Calculations on a neutral vacancy on the Cu sublattice (V(Cu)) in hexagonal ZrCuSn in P63mc (36-atom host supercell, chemical potentials taken from the elemental phases) with hybrid DFT (HSE06) (remark: doubtful: it includes the strain energy of another functional's geometry) yield a formation energy of 0.58 eV.
With DFT (r2SCAN), we obtain for tetragonal HfTiAl2 in P4/mmm a length of lattice vector a of 4.097 Å and a c lattice constant of 4.138 Å.
With DFT (r2SCAN), we obtain for a thin film exposing the (010) face of Ti4In (t_film ≈ 8 Å, surface ∥ parent {001}_tet, Sn replacing the outermost In) (remark: doubtful) a work function Φ of 3.98 eV.
With DFT (r2SCAN), we obtain for a neutral Ca-on-Ru antisite in CaLa2RuO6 in P21/c (40-atom cell, from the pure elements) a formation energy of -3.19 eV.
With PET-OMAD-S+D3(BJ) (machine-learned potential), we obtain for In3GaSe4 in Cm a frequency of the lowest Γ-point optical mode (negative values denote imaginary frequencies) of 21.41 1/cm.
With hybrid DFT (HSE06), we obtain for the (010) face of orthorhombic MgVO3 in Cmcm (5.1 Å thick film) a magnetic moment of 0.20 μB per atom.
With r2SCAN+D3(BJ)-ATM, we obtain for a neutral Sn-on-Sb antisite defect (Sn(Sb)) in a sheet of SnBiSbTe4 (cell size N_atoms = 28) (remark: doubtful) a work function Φ of 5.04 eV.
With r2SCAN+rVV10+SOC, we obtain for a neutral Ge-on-Zn antisite (5-fold site) in Sr2Zn3SnGe4 in P-4m2 (30-atom cell) a DOS within ~0.4 eV of EF of 0.234 states/eV per atom.
Calculations on AgHgSBr in Pmma with DFT (r2SCAN) yield a length of lattice vector a of 9.619 Å, a lattice parameter b of 4.675 Å and a c lattice constant of 9.669 Å. In experiments on it, a = 9.648, b = 4.661, c = 9.426 Å (on the paper's own axes).
With vdW-DF2, we obtain for W2Mo3S5Se5 in Cm a calculated direct gap Eg,dir of 1.475 eV.
Calculations on the (100) face of tetragonal Ca2LaAu2 in P4/mbm (11.8 Å thick film) with r2SCAN+SOC (remark: doubtful: it includes the strain energy of another functional's geometry) yield a surface energy of 0.86 J m-2.
Calculations on a Bi atom occupying a Sn lattice site (Bi(Sn)) in hexagonal Zr5BSn3 in P63/mcm (1 of 12 replaced) with hybrid DFT (HSE06) (remark: doubtful: it includes the strain energy of another functional's geometry) yield a substitution energy of 0.22 eV.
With hybrid DFT (HSE06), we obtain for the (010) face of orthorhombic Y2PdGe in Amm2 (3.9 Å thick film) a calculated direct gap Eg,dir of 0.506 eV.
Calculations on the (010) face of monoclinic potassium ditungstate in P21/c (13.7 Å thick film) with DFT (LDA) yield an ionization energy of 5.90 eV.
Calculations on a neutral vacancy on the S sublattice (V(S)) (site 2 of 9) in trigonal Hf3Zr2S9Se in P3m1 (cell size N_atoms = 45) with r2SCAN+D3(BJ) yield a total magnetic moment per cell of 1.953 μB and a max. atomic spin moment ms of 0.307 μB.
Calculations on Mg3IrCu2 in P-3m1 with SevenNet-l3i5 (machine-learned potential) yield an incompressibility of 98 GPa.
Calculations on a neutral vacancy on the Mo sublattice (V(Mo)) (site 1 of 4) in trigonal Mo4SSe2Te5 in P3m1 (cell size N_atoms = 36) with r2SCAN+rVV10 yield an average outward displacement of the defect's nearest neighbors of 0.057 Å and a max. displacement of host atoms of 0.247 Å.
With DFT (LDA), we obtain for a P atom occupying a Se lattice site (P(Se)) in orthorhombic Sn4SeTe3 in Cmmm (1 of 4 replaced) (remark: doubtful: it includes the strain energy of another functional's geometry) a substitution energy of 1.14 eV.
With DFT (PBEsol), we obtain for hexagonal La2O3 in P-3m1 a calculated largest gap near EF of 3.771 eV and a calculated energy separation between the highest filled and lowest empty states of 3.771 eV. In the lab, it shows a band gap of 5.7 eV.
With DFT (r2SCAN), we obtain for a substitutional Ti impurity (Ti(V)) in bcc vanadium (1 of 32 replaced) a substitution energy of 0.34 eV.
Calculations on a sheet of SrInBF6 in P1 (2 layers) with r2SCAN+rVV10 (remark: doubtful) yield an electron affinity χ of 4.48 eV.
Calculations on monoclinic Y4Ga2Sn3Ge in Cm with DFT (r2SCAN) yield an avg. distance from Ge to its 9 NNs of 3.009 Å and an avg. distance from Sn to its 9 NNs of 3.074 Å.
With DD-r2SCANH, we obtain for a neutral As-on-Li antisite defect (As(Li)) in orthorhombic K2LiAs in Cmcm (cell size N_atoms = 32) a calculated largest gap near EF of 1.478 eV and a calculated energy separation between the highest filled and lowest empty states of 1.478 eV.
With DFT (PBEsol), we obtain for the (101) face of α-copper(I) tetrabromoaluminate in P-42c (15.0 Å thick film) a surface energy of 0.08 J m-2.
With hybrid DFT (HSE06), we obtain for S substituting for O (next to 2 Al and 2 Ga) in CuGa3Al2O8 in Imm2 (1 in 16) a calculated largest gap near EF of 1.142 eV and a calculated energy separation between the highest filled and lowest empty states of 1.142 eV.
Calculations on V substituting for Ta in TiTaSn4 in I4/mcm (1 in 4) with WC yield a DOS within ~0.4 eV of EF of 0.695 states/eV per atom.
With DFT (r2SCAN), we obtain for Co substituting for Cu in CaMg2Cu2 in I4/mmm (1 in 10) a DOS within ~0.4 eV of EF of 0.482 states/eV per atom.
Calculations on a Mn atom occupying a Ge lattice site (Mn(Ge)) in ilmenite-type zinc metagermanate (1 of 8 replaced) with hybrid DFT (HSE06) yield a substitution energy of 0.15 eV.
Calculations on the (100) face of tetragonal BaAg2In2 in P4/nmm (7.2 Å thick film) with r2SCAN+SOC (remark: doubtful: it includes the strain energy of another functional's geometry) yield a surface energy of 0.68 J m-2.
Calculations on Hf4Nb3C7 in C2/m with rev-vdW-DF2 yield an atomic volume of 11.9 A^3/atom.
With DFT (PBEsol), we obtain for a Pb atom occupying a Cd lattice site (Pb(Cd)) in cubic cadmium selenide in Fm-3m (1 of 16 replaced) a DOS within ~0.4 eV of EF of 0.307 states/eV per atom.
Calculations on Si substituting for In in Mg2TiRh4In in P4/mmm (1 in 4) with MACE-MPA-0 (machine-learned potential) yield a substitution energy of -0.83 eV.